Simulation summary

crystal & symmetry & functional & result & expt. \\
\hline
delafossite CuGaO2 & - & rev-vdW-DF2 & volume 11 Å³/atom & volume = 11.32 Å³/atom (diffraction) \\
beta-K3AlF6 & I4/m & HSE & calculated least direct gap 8.70 eV & - \\
YAG (Y3Al5O12) & Ia-3d & HSE06+D3 & electronic permittivity 3.30 & electronic permittivity = 3.5 (garnet) \\
haydeeite (Cu3Mg(OH)6Cl2) & - & r²SCANh & spin moment of Cu 0.74 μB & - \\
ScAu2 & I4/mmm & r²SCAN & cohesive energy 4.47 eV per atom & - \\
alpha-Al2O3 & - & PBE0 & static permittivity 10 & static permittivity = 9.4 (96% alumina ceramic) \\
C15 LuIr2 & - & r²SCAN+D3 & energy of formation -0.9 eV/atom & - \\
FeTe2O5Br & P2_1/c & r²SCAN0 & calculated band gap 4.0 eV & - \\